DFT results

TlOCl [Pmmn, no. 59]; r²SCAN+rVV10; calculated smallest direct band-gap energy E<sub>g</sub>,dir: 1.41 eV; calculated band-gap energy (incl. SOC): 1.08 eV
Sr2CaMoO6 [P21/c]; r²SCAN; calculated smallest direct band-gap energy E<sub>g</sub>,dir: 2.81 eV; vs expt.: band gap = 2.7 eV (powder, diffuse reflectance)
Y<sub>4</sub>Zr<sub>3</sub>O<sub>12</sub> [P1, no. 1]; r²SCAN; calculated smallest direct band-gap energy E<sub>g</sub>,dir: 4.93 eV
anorpiment (As2S3) [P-1]; r²SCAN+rVV10; calculated smallest direct band-gap energy E<sub>g</sub>,dir: 2.25 eV; vs expt.: As2S3 (phase not stated): smallest direct gap = 2.9 eV (single crystal, 10 K, strong direct-transition edge, optical absorption)
TaMo<sub>2</sub>O<sub>8</sub> [Cm, no. 8]; r²SCAN+U; calculated smallest direct band-gap energy E<sub>g</sub>,dir: 1.79 eV; calculated band-gap energy (incl. SOC): 1.66 eV
Ca3HgCl8 [R-3m]; r²SCAN+rVV10; calculated smallest direct band-gap energy E<sub>g</sub>,dir: 2.77 eV; calculated band-gap energy (incl. SOC): 2.73 eV
Ag<sub>2</sub>ZnGeSe<sub>4</sub> [I-4, no. 82]; r²SCAN; calculated smallest direct band-gap energy E<sub>g</sub>,dir: 0.68 eV
antifluorite Mg<sub>2</sub>C; r²SCAN; calculated smallest direct band-gap energy E<sub>g</sub>,dir: 1.96 eV
Cd<sub>2</sub>SnBr<sub>6</sub> [C2/m, no. 12]; r²SCAN+rVV10; calculated smallest direct band-gap energy E<sub>g</sub>,dir: 3.07 eV; calculated band-gap energy (incl. SOC): 2.49 eV
NiSeO<sub>3</sub> [C2/m, no. 12]; r²SCAN+U+rVV10; calculated smallest direct band-gap energy E<sub>g</sub>,dir: 3.03 eV
3R-InSe; r²SCAN+rVV10; calculated smallest direct band-gap energy E<sub>g</sub>,dir: 0.80 eV; vs expt.: smallest direct gap = 1.35 eV (rhombohedral)
C<sub>5</sub>H<sub>10</sub>Ag<sub>2</sub>N<sub>4</sub>S<sub>2</sub> [P2/c, no. 13]; r²SCAN+rVV10; calculated smallest direct band-gap energy E<sub>g</sub>,dir: 3.70 eV